Calculated properties

compound & space group & system & method & average volume per atom [Å³ per atom] & measured \\
\hline
Pb4Si7C & Pm & - & r2SCAN meta-GGA & 23.6 & - \\
Co3Ni3Ge2Si4 & Pm & at 4 GPa & r2SCAN meta-GGA & 11.4 & - \\
Mg2Pb2SnSe5 & I4/mmm & at 4 GPa & DFT (PBEsol) & 23.5 & - \\
H8NC3Cl & P2_1/c & - & r2SCAN+D3(BJ)-ATM & 9.2 & volume 9.42 Å³/atom (296 K, diffraction) \\
Mg3BN3 (magnesium boron nitride) & P4/mmm & +0.5% uniaxial strain along [001] & vdW-DF2 & 11.5 & unstrained Mg3BN3 (P63/mmc): volume 12.46 Å³/atom (diffraction) \\
WPtNi2Al4 & R3m & - & EAM (force field) & 15.0 & - \\
cubic perovskite BaNbO3 & Pm-3m & - & DFT (PBEsol) & 13.5 & volume 13.18 Å³/atom (diffraction) \\
PbZn4Te5 & I-4m2 & - & PET-OMat-S (machine-learned potential) & 32.8 & - \\
Ag2CuPO4 & P1 & +1.6% uniaxial strain along [001] & HSE06 hybrid DFT & 13.4 & - \\
Ti6NiAl & Pm-3 & - & PET-OMAD-S (machine-learned potential) & 15.2 & - \\
SnAu & Pm-3m & - & DFT-LDA & 20.6 & SnAu (P63/mmc): volume 22.35 Å³/atom (diffraction) \\
Rb5CuBiAs & R3m & - & r2SCAN meta-GGA & 38.4 & - \\